First-principles data

When MgCa2S3 (P-3m1, No. 164) is calculated with r²SCAN (remark: without LO-TO splitting), the top optical phonon is 348 cm⁻¹. We ran optPBE-vdW on delta-Al3Pd2 and found that its lowest optical phonon at the zone centre (negative if imaginary) is 132.1 cm⁻¹. We ran PBEsol on Al3Rh2Ru (P4/mmm, No. 123) and found that its bulk modulus is 215 GPa. When Ag3Ga (Pm-3m, No. 221) is calculated with r²SCAN, the calculated band gap is 0.00 eV. We ran rSCAN on ordered PtGe0.5Si0.5 (Cm, No. 8) (lattice parameters set to Sn2GeSi values) (remark: doubtful) and found that its mean Fermi velocity is 7.211 10⁵ m/s. We ran PBEsol on ZnNb2Sc (P4/mmm, No. 123) and found that its energy of formation is 0.01 eV per atom. We ran optB88-vdW on CaIrO3-type MgGeO3 (+0.75% uniaxial deformation along [010]) and found that its energy relative to the unstrained cell is 0.428 meV/atom and its uniaxial stress, positive in tension is 2.244 GPa. Experiment gives unstrained TaNO (P21/c) a volume of 10.76 Å³/atom (diffraction). When TaNO (I41md, No. 109) ((001) in-plane biaxial strain of +1.5%) is calculated with PBEsol, the volume is 13.1 Å³ per atom. We ran r²SCAN on NiLa2C2 (I4/mmm, No. 139) (remark: without LO-TO splitting) and found that its top optical phonon is 665 cm⁻¹. We ran AM05 on Mn4Ca2N2AsP (Amm2, No. 38) (remark: not the ground state; doubtful: it includes the strain energy of another functional's geometry) and found that its energy of formation is -0.77 eV per atom. When ordered Mg0.75Hg0.25S (Cmmm, No. 65) is calculated with AM05, the calculated band gap is 0.45 eV. When ZrS2 (C2/m, No. 12) is calculated with r²SCAN, the volume is 23.2 Å³ per atom. We ran TPSSh on CdBeO2 (I-42d, No. 122) (3 GPa) and found that its calculated band gap is 2.35 eV. When CdAg2GeSeTe3 (Cm, No. 8) (-1% uniaxial deformation along [100]) is calculated with HSE06, the calculated smallest direct gap is 0.560 eV, the energy relative to the unstrained cell is 0.429 meV/atom and the uniaxial stress, positive in tension is -0.433 GPa. We ran r²SCAN on HfBaF6 (R-3m, No. 166) (remark: without LO-TO splitting) and found that its top optical phonon is 608 cm⁻¹. When PdPtH6 (R-3) (+1.6% biaxial strain in the (10-10) plane) is calculated with SevenNet-l3i5 (machine-learned potential), the lowest optical phonon at the zone centre (negative if imaginary) is -453.8 cm⁻¹. We ran r2SCAN+SOC on PbZnCu2S2Se2 (Fmm2, No. 42) (lattice parameters set to Cu2ZnGeS2Se2 values) and found that its calculated band gap is 0.00 eV. We ran PET-MAD-S 1.6+D3(BJ) (machine-learned potential) on AlTe (C2/m, No. 12) and found that its energy of formation is -0.44 eV per atom. We ran r²SCAN on TaCs2FrO4 (I-42m, No. 121) and found that its lowest optical phonon at the zone centre (negative if imaginary) is -41.58 cm⁻¹. When Al2LaSrSi2 (P-3m1, No. 164) is calculated with PBEsol, the bulk modulus is 67 GPa. When Cu2RhTa (I-4m2, No. 119) is calculated with PBEsol, the lowest optical phonon at the zone centre (negative if imaginary) is 137.9 cm⁻¹, the resistivity from phonons at 300 K (in the basal plane) is 44.56 μΩ cm, the resistivity from phonons at 300 K (along c) is 160.3 μΩ cm and the electrons' mean free path at 300 K is 6.589 nm. When Lu2Ba2O5 (P4/mmm, No. 123) is calculated with mBJ, the mean electron mass is 0.79 electron masses. When AlZn2CuSe4 (I-42m, No. 121) is calculated with PBEsol, the calculated smallest direct gap is 0.943 eV. We ran vdW-DF3-opt1 on Sr2CuSi (Amm2) and found that its density of states within about 0.2 eV of the Fermi level is 0.586 states/eV per atom and its mean Fermi velocity is 3.497 10⁵ m/s.